How well do first-principles methods describe K3Na2LiTeO6 (Cc)?

### Volume
| source | value | notes |
|---|---|---|
| expt. | 14.36 Å³/atom | diffraction |
| r2SCANh | 14.15 Å³/atom | calculated |
| r²SCAN | 14.27 Å³/atom | calculated |